First-principles data

formula & measured & method & calculated band gap [eV] \\
\hline
β-UO$_3$ & band gap = 2.17 eV (experimental value quoted from Idriss) & HSEsol & 3.37 \\